Calculated properties

According to GGA-PBEsol, CrPd8 (space group I4/mmm, No. 139) (ferromagnetic) has a net spin moment of 0.2 Bohr magnetons per atom.
According to r²SCAN, Cr3GaTiSe8 (space group R3m, No. 160) (ferromagnetic alignment) has a net spin moment of 0.7 Bohr magnetons per atom.
According to LDA, CaCoNiGe2 (space group I-4m2, No. 119) (-3% isotropic strain within the (001) plane) has a net spin moment of 0.0 Bohr magnetons per atom.
At the GGA-PBEsol level, CoCu2 (space group P-3m1, No. 164) (-1.5% isotropic strain within the (0001) plane) shows a net spin moment of 0.5 Bohr magnetons per atom.
According to r²SCAN, Co7Sn (space group Fm-3m) has a net spin moment of 1.4 Bohr magnetons per atom.
According to GGA-PBEsol, Sr3NbFe2Se9 (space group P-3m1, No. 164) has a net spin moment of 0.4 Bohr magnetons per atom.
According to PBEsol+SOC, NiPt (space group Pmma) (at 9 GPa) has a net spin moment of 0.4 Bohr magnetons per atom. Experimentally, Ni0.5Pt0.5 (alloy, Fm-3m) at ambient pressure has a saturation moment per atom of 0.22 μB (average moment per atom).
According to LDA, MnPtCoAl (space group F-43m, No. 216) has a net spin moment of 1.2 Bohr magnetons per atom.
According to LDA, Ag5Co2S4Br (space group Imm2, No. 44) has a net spin moment of 0.0 Bohr magnetons per atom.
At the mBEEF level, KPuCO5 (space group P63/mmc, No. 194) shows a net spin moment of 0.4 Bohr magnetons per atom.
According to r²SCAN+SOC, CoCu5 (space group C2/m, No. 12) has a net spin moment of 0.3 Bohr magnetons per atom.
At the PBEsol+SOC level, LaNiO6Cl (space group P312, No. 149) (remark: not the ground state) shows a net spin moment of 0.2 Bohr magnetons per atom.